Computed values

compound  symmetry  system  functional  remark  result  measured
B4 zinc oxide(101̄0)  -  thickness t = 5.6 Å  HSE06@PBE  -  calculated band gap 2.99 eV  bulk ZnO (P63mc): band gap 3.2 eV (300 K)
cubic strontium zirconate  -  -  HSE06@PBE  -  calculated band gap 5.17 eV  -
trigonal MgZn₅O₆  P3m1  neutral oxygen vacancy (site 4 of 6), vs. pure elements, 36 atoms/cell  DFT (PBE)  doubtful: it includes the strain energy of another functional's geometry  energy of formation 3.36 eV  -
karrooite (magnesium dititanate)  -  (001) face, thickness t = 10.1 Å  WC  doubtful: it includes the strain energy of another functional's geometry  E_surf 1.37 J m⁻²  -
Nb2W2Mo  C2/m  (100) surface, 12.9 Å film  DFT-LDA  -  average nearest-neighbor distance 2.620 angstrom; distance between the top and bottom atomic planes of the slab 11.30 angstrom; shortest nearest-neighbor distance 2.523 angstrom  -
FeTa2O6  P42/mnm  (100) surface, 4.8 Å film  HSE06 hybrid DFT  -  ionization potential 6.63 eV  -
trigonal TiSi₃C₄  P3m1  -  HSE06 hybrid DFT  -  calculated smallest valence-to-conduction band gap at the same k-point 1.949 eV  -
NiS  P-3m1  neutral N interstitial, 36-atom cell  DFT (PBE)  -  greatest distance moved by any host atom 0.738 angstrom  -
trigonal ordered In₀.₅Ga₀.₅As(112̄0)  P3m1  thickness t = 8.4 Å  DFT-LDA  -  E_vac − E_CBM 4.17 eV  -
HfSnS4  Imma  -  DFT (PBE)  -  V/N 24.1 Å³ per atom  -
monoclinic AgFeGa₄Se₈  C2  neutral selenium vacancy (site 2 of 4), supercell size: 28 atoms  DFT (PBE)  doubtful  average DOS within approximately ±0.4 eV of the Fermi level 0.175 states/eV per atom  -
AsSbS3  C2/m  -  rVV10  -  formation energy from the elements -0.28 eV per atom  -
SiGe3O8  P3  -  r²SCAN+rVV10  -  CBM effective mass 0.51 m_e  -
orthorhombic Li₂AgSb  Cmcm  -  PBE+D3(BJ)  doubtful: the gap is so narrow that the bands may be inverted  CBM effective mass 0.20 m_e  -
Ga2AlP3  Imm2  neutral H interstitial, 30-atom cell, from the pure elements  DFT (PBEsol)  -  energy of formation 1.83 eV  -
CoNiGe2Si2  R3m  -  DFT (PBE)  -  average DOS within approximately ±0.2 eV of the Fermi level 0.207 states/eV per atom  -
tetragonal iron selenide  P4/nmm  free-standing 2D crystal, thickness 1 layer  vdW-DF-C09  doubtful  vacuum work function 4.45 eV  FeSe (P4/nmm): work function 5.05 eV (on the (001) face, by laser photoemission, on a cleaved crystal)
monoclinic ordered Zr₀.₅Ti₀.₅O₂  Pc  -  DFT-LDA  -  cell parameter a 4.904 angstrom; length of lattice vector b 4.908 angstrom; lattice constant c 5.284 angstrom; mass density 5.336 g/cm3; average nearest-neighbor distance 1.896 angstrom; lattice angle β of the conventional cell 96.41 °  Zr0.5Ti0.5O2 (orthorhombic, Pbcn): density 5.15 g/cm³ (theoretical density from unit cell)
BaMn2P2  I4/mmm  (101) surface, 3.6 Å film  DFT (PBEsol)  -  E_surf 1.37 J m⁻²  -
monoclinic Li₄HfZrO₆  C2  -  MACE-MPA-0 (machine-learned potential)  -  K_0 104 GPa  -
hexagonal MgPtHgSi  P6₃mc  silver-on-mercury substitution, 1 in every 8 substituted  r2SCAN meta-GGA  doubtful: it includes the strain energy of another functional's geometry  substitution energy E_sub -0.87 eV  -
cubic CsRbPtCl₆(110)  F4̄3m  thickness t = 3.7 Å  HSE06@PBE  -  calculated smallest valence-to-conduction band gap at the same k-point 3.717 eV  -
quartz (silica)  P3₁21  (0001) face, thickness t = 7.3 Å  DFT-LDA  -  calculated smallest valence-to-conduction band gap at the same k-point 3.574 eV  bulk SiO2 (P42/mnm): optical gap 8.75 eV (single crystal, 290 K, optical absorption threshold)
trigonal SnGe₂SeTe₂(112̄0)  P3m1  thickness t = 4.2 Å  DFT (PBE)  -  calculated smallest valence-to-conduction band gap at the same k-point 0.965 eV  -